crystal  symmetry  case  method  remark  result  experimental value
Co4Fe3Ge  P4/nmm  -  r²SCAN  -  bulk modulus B 200 GPa  -
NbYN2(111) surface  Pnma  -  r²SCAN  -  vacuum work function 3.18 eV  -
GeAs2Se4  R-3m  -  HSE06  -  calculated smallest direct gap 0.59 eV; calculated electronic band gap Eg with SOC included 0.53 eV  -
AuSi  Cmcm  -  r²SCAN+rVV10  -  shear modulus μ 30 GPa; E-modulus 77 GPa  -
Al6Ga2Co  P-62m  -  the RPA on formation and cohesion (on r²SCAN's orbitals)  -  E_coh (RPA) 3.39 eV/atom  -
β-cobalt(II) orthosilicate  -  -  r²SCAN  -  V/N 9.8 Å³/atom  volume 9.87 Å³/atom (diffraction)
NbCrI6  R3  neutral Nb vacancy (V_{Nb})  r²SCAN  -  vacancy-induced Δμ_tot -5 Bohr magnetons  -
CrFeZnO4(110) surface  Imma  -  r²SCAN+U  may be polar  surface energy per unit area 1.66 J/m²  -
Ti11B24As  R-3m  -  r²SCAN  -  E_f -0.89 eV/atom  -
Zn5Nb  Cmmm  -  r²SCAN  -  theoretical density 7.92 g/cm³; energy relative to competing phases 39 meV atom⁻¹; cohesion energy 2.40 eV/atom; total DOS at the Fermi energy 0.27 per eV per atom  -
Mn3WO6  R-3  -  HSE06  -  calculated smallest direct gap 3.04 eV; theoretical density 6.21 g/cm³; energy relative to competing phases 18 meV atom⁻¹  -
Cu2Al2Te3Se  C2  (101) surface  the study of adsorption in HSE06 (starting from r²SCAN+rVV10's structures)  -  DFT-HSE06 adsorption energy of atomic carbon 4.58 eV  -
GaBa3O  Pm-3m  -  r²SCAN  -  V/N 32.0 Å³/atom  -
Nb3Cu12SbTe16  R3m  no spin  HSEsol  -  theoretical density 6.42 g/cm³  -
NiMoB2(001) surface  Pnma  no spin  r²SCAN  -  vacuum work function 4.95 eV  -
RhHfGe(20-21) surface  P-62m  -  r²SCAN  -  surface energy per unit area 1.79 J/m²  -